CuAlI4 (I-4) by N12 -> average volume per atom 40.7 Å3/atom
orthorhombic Mo2NiB2 by r2SCAN meta-GGA -> average volume per atom 10.2 Å3/atom [observed: volume 10.23 Å³/atom (diffraction)]
In5P4Sb (I-4m2) by r2SCAN meta-GGA -> average volume per atom 27.5 Å3/atom
Mg6GeO8 (Fm-3m), at a pressure of 6 GPa by rigid-ion Morse (force field) -> average volume per atom 9.8 Å3/atom